θ-Fe4Al13 (C2/m)
functional: DFT-PBEsol
longitudinal sound velocity: 7.72 km s⁻¹
transverse sound speed c_T: 4.49 km s⁻¹
Debye temperature T_D: 614 K

LiCa3OsO6 (R-3c)
functional: DFT-r2SCAN
unit-cell edge length a: 9.254 Å
cell length c: 10.748 Å
expt.: a = 9.274, c = 10.78 Å (290 K, diffraction)